Calculated properties

Task: estimate the GGA-PBEsol result for CuAu-ordered CuInS2 (P-4m2).
Answer: bulk modulus B 77 GPa
Measurements on CuInS2 (I-42d) find a bulk modulus of 75 GPa.

Task: estimate the PET-OMat-S+D3(BJ) (machine-learned potential) result for monoclinic PbIn2HgI3Cl (No. 8).
Answer: bulk modulus B 18 GPa

Q: What does SevenNet-0 (machine-learned potential) give for BaCaRu2O6 (Pmn21)?
A: The bulk modulus B is 148 GPa.

Task: estimate the GGA-PBEsol result for MgHfBi (P4/nmm).
Answer: bulk modulus B 69 GPa

Task: estimate the HSE result for tetragonal WMoHf4Si4 (No. 83).
Answer: bulk modulus B 189 GPa

Task: estimate the PET-OMat-S (machine-learned potential) result for AuBiTe (P213).
Answer: bulk modulus B 54 GPa

Task: estimate the r²SCAN result for cubic AlRuCrHf (No. 216).
Answer: bulk modulus B 169 GPa

Task: estimate the PET-OMat-S (machine-learned potential) result for tetragonal Ir3Ge (No. 140).
Answer: bulk modulus B 274 GPa

Q: What does PET-OMAD-S (machine-learned potential) give for rhombohedral In7P6As (No. 160)?
A: The bulk modulus B is 63 GPa.

Q: What does PET-OMAD-S (machine-learned potential) give for tetragonal Al2CuAg3 (No. 99)?
A: The bulk modulus B is 110 GPa.

Q: What does MACE-MPA-0 (machine-learned potential) give for tetragonal Cu2Pt3 (No. 83)?
A: The bulk modulus B is 192 GPa.

Q: What does GGA-PBEsol give for 9R-BaGeO3?
A: The bulk modulus B is 124 GPa.

Q: What does PET-OMat-S (machine-learned potential) give for TiCrCo10 (P1)?
A: The bulk modulus B is 166 GPa.

Task: estimate the MACE-MPA-0+D3(BJ) (machine-learned potential) result for monoclinic AsSeCl (No. 11).
Answer: bulk modulus B 21 GPa

Q: What does GGA-PBEsol give for trigonal CaCsSbBr6 (No. 149)?
A: The bulk modulus B is 11 GPa.

Task: estimate the PET-OMat-S (machine-learned potential) result for tetragonal La5As4S (No. 139).
Answer: bulk modulus B 67 GPa